First-principles data

Crystal  Symmetry  Case  Theory  Volume [Å³ per atom]  experiment
InAlSb2  P3m1  -  r2SCAN  32.3  -
Cu4Hg2SiGeS8  Pm  +1% uniaxial strain along [100]  r2SCAN  19.6  -
thortveitite (Sc2Si2O7)  C2/m  +1.2% biaxial strain in the (001) plane  SevenNet-l3i5 (machine-learned potential)  12.0  unstrained Sc2Si2O7 (C2/m): volume 11.47 Å³/atom (diffraction)
ZrNbZn  I4mm  -  r2SCAN  18.2  -